{"compound": "beta-gallium sesquioxide", "system": "uniaxial [100] strain of -2.4%", "method": "PET-MAD-S 1.6 (machine-learned potential)", "volume [Å³/atom]": 10.4, "measured": "unstrained Ga2O3 (C2/m): volume = 10.44 Å³/atom (273 K, diffraction)"}
{"compound": "Ca2CdAl7", "space_group": "P4mm", "method": "r2SCAN meta-GGA", "energy of formation [eV/atom]": -0.24}
{"compound": "Zr3WN4", "space_group": "Pmm2", "method": "rVV10", "remark": "doubtful: it includes the strain energy of another functional's geometry", "energy of formation [eV/atom]": -1.32}
{"compound": "Hf2AgCu", "space_group": "P4mm", "method": "DFT (PBEsol)", "elastic Debye temperature [K]": 279.1}